Calculated properties

otavite (CdCO<sub>3</sub>) (R-3c) by vdW-DF-cx -> formation energy -1.42 eV/atom [lab value: formation enthalpy = -752.1 kJ/mol, or -1.559 eV/atom (otavite, 298.15 K, solubility)]
demicheleite-(I) (BiSI) by r2SCANh -> formation energy -0.48 eV/atom [lab value: formation enthalpy = -120 kJ/mol, or -0.42 eV per atom (at 298 K, by electromotive force measurements)]
RhSi (P21/c) by DFT (PBE) -> formation energy -0.80 eV/atom [lab value: RhSi (P213): formation enthalpy = -122.17 kJ/mol, or -0.63312 eV/atom]
BaNd2Ti3O10 (P21/m) by HSE06+D3 (remark: it relaxed far from the starting structure) -> formation energy -3.45 eV/atom